HfRhGe (P-62m), +2% biaxial strain in the (0001) plane by DFT (r2SCAN) -> theoretical band gap Eg 0.00 eV
TaAl2 (Fm-3m) by RPBE -> theoretical band gap Eg 0.00 eV
RuSi (P63/mmc), started as NiAs type by DFT-PBE -> theoretical band gap Eg 0.00 eV [experimental value: RuSi (P213): band gap = 0.26 eV (electrical transport)]
Ti2SrCaO6 (#123) by hybrid DFT (HSE06) -> theoretical band gap Eg 3.26 eV
MgS (P63mc) by PBE+D3 -> theoretical band gap Eg 3.45 eV
ZnCoCs6Cl10 (#121), at 1.5 GPa by DFT-PBEsol -> theoretical band gap Eg 1.02 eV
Sn7Si (#215) by HSE03 -> theoretical band gap Eg 0.00 eV
Sn4Ag3 (#38), on the lattice of Ag3In4 by DFT (r2SCAN) -> theoretical band gap Eg 0.00 eV
Ga3P2As (Imm2) by SCAN -> theoretical band gap Eg 1.44 eV
stannite SnZnCu2Se4, at 4 GPa by PBE0 -> theoretical band gap Eg 1.41 eV [experimental value: SnZnCu2Se4 (kesterite, I-4) at ambient pressure: band gap = 1.05 eV (300 K, direct)]
AlInP2 (#160) by DFT-PBEsol -> theoretical band gap Eg 1.17 eV [experimental value: Al0.5In0.5P (alloy, F-43m): smallest direct gap = 2.69 eV (film, 5 K)]
GaInO3 (#155), -2.25% biaxial strain in the (10-10) plane, other dimensions held by PBEsol+D3(BJ) -> theoretical band gap Eg 1.53 eV [experimental value: unstrained GaInO3 (β-Ga2O3 type, C2/m): band gap = 3.3 eV (approximate)]
WTiLi2O6 (#146), on the lattice of Li2HfWO6 by PBEsol0 -> theoretical band gap Eg 5.01 eV
Ca4PSbO (I4mm), +1.6% biaxial strain in the (001) plane by DFT-PBE -> theoretical band gap Eg 1.20 eV
AlBP2 (#115) by HSE06+D3(BJ) -> theoretical band gap Eg 1.40 eV
Al2GaN3 (#156) by DFT-PBEsol -> theoretical band gap Eg 3.06 eV [experimental value: Al2GaN3 (alloy, P63mc): band gap = 4.87 eV (film, optical transmittance and reflectance)]
SbP4TaO10 (#7), -1.5% biaxial strain in the (010) plane, other dimensions held by HSE06+D3(BJ) -> theoretical band gap Eg 2.65 eV
Sc2YN3 (#164), +1.6% uniaxial strain along [1-100] by DFT-PBEsol -> theoretical band gap Eg 0.00 eV
Ba2Cd2BiAsF2 (P4mm), +0.5% biaxial strain in the (001) plane by DFT-PBE -> theoretical band gap Eg 0.44 eV
InAg (#221) by PBEsol+SOC -> theoretical band gap Eg 0.00 eV
In3Sc2Y3N8 (#6) by optB88-vdW -> theoretical band gap Eg 1.24 eV
Ta3HfC4 (#221), at 2.5 GPa by RPBE -> theoretical band gap Eg 0.00 eV
Pb2ZrSnO6 (P4mm), -3.6% uniaxial strain along [001] by DFT-PBEsol -> theoretical band gap Eg 2.32 eV
Ga2In2N3As (#6), +0.75% uniaxial strain along [100] by DFT-PBE -> theoretical band gap Eg 0.00 eV